DFT results

Si₂As₂O (Cmc2₁, no. 36) / DFT-PBE / bulk modulus 32 GPa
NaLiSe (P4/nmm, no. 129) / DFT (LDA) / lowest optical phonon at the zone centre (negative if imaginary) 107.2 cm⁻¹
SrPbZr₂O₆ (I4̄2m, no. 121), biaxial ε_∥ = +3%, (001) plane / MACE-MPA-0 (machine-learned potential) / energy relative to the unstrained cell 20.17 meV/atom / mean in-plane stress, positive in tension 7.122 GPa
CaB6 (Pm-3m), -2.25% uniaxial strain along [001] / DFT (LDA) / energy relative to the unstrained cell 7.346 meV/atom / uniaxial stress, positive in tension -10.85 GPa
HfMoSe₃Te (P3m1, no. 156) / DFT (LDA) / density of states within about 0.2 eV of the Fermi level 0.337 states/eV per atom
4H-SiC (P6₃mc, no. 186), biaxial ε_∥ = -0.75%, (0001) plane / CHGNet 0.3.0 (machine-learned potential) / volume 10.4 Å³ per atom; vs experiment: unstrained SiC (24-layer polytype, R3m): volume = 10.37 Å³/atom (diffraction)
beta-quartz SiO₂, ε_biax = +2.4% in the (0001) plane, all other strains zero / DFT-PBE / energy relative to the unstrained cell 13.28 meV/atom / mean in-plane stress, positive in tension 6.457 GPa
Cd₃BN₃ (P4/mmm, no. 123) / DFT-PBEsol / density of states within about 0.2 eV of the Fermi level 0.082 states/eV per atom
hexagonal Gd₂O₃ (P3̄m1, no. 164) / DFT-PBEsol / density 8.677 g/cm³ / mean distance to the nearest neighbour 2.299 Å / lattice constant a 3.705 Å / lattice constant c 5.835 Å / shortest distance from Gd to another atom 2.229 Å; vs experiment: Gd2O3 (Ia-3): density = 7.61 g/cm³
In4TeSeS2 (P3m1), -3% biaxial strain in the (0001) plane / HSE03 / calculated band gap 0.59 eV
LaYO₃ (P3m1, no. 156) / DFT-PBE (remark: doubtful) / hole mass (harmonic mean over directions) 1.175 m_e
Ti3Mo3Al4 (Amm2) / optB88-vdW / density of states within about 0.2 eV of the Fermi level 0.463 states/eV per atom
Hf₅C₂N₃ (R3̄m, no. 166) / MACE-MPA-0 (machine-learned potential) / formation energy -1.54 eV per atom
ScGa₂AlO₆ (R3, no. 146), R3 ordering, 50% unlike pairs / revPBE (remark: doubtful: it includes the strain energy of another functional's geometry) / energy relative to the R3 order with 46% unlike pairs -0.437 meV/atom
NiCu₃ (Pm3̄m, no. 221) / EAM (force field) / lowest optical phonon at the zone centre (negative if imaginary) 178.8 cm⁻¹
Sr₃PbTi₂O₉ (P3̄m1, no. 164) / MACE-MPA-0 (machine-learned potential) / volume 13.3 Å³ per atom